| Compound | Space group | Method | Remark | Highest zone-center phonon frequency [cm-1] | expt. |
|---|---|---|---|---|---|
| tetragonal indium(II) selenide | I4/mcm, #140 | GGA-PBEsol | without LO-TO splitting | 229 | InSe (gamma (layered), R3m): highest zone-centre phonon = 227 cm⁻¹ (Raman) |
| Zr2Ag | I4/mmm | GGA-PBEsol | without LO-TO splitting | 199 | - |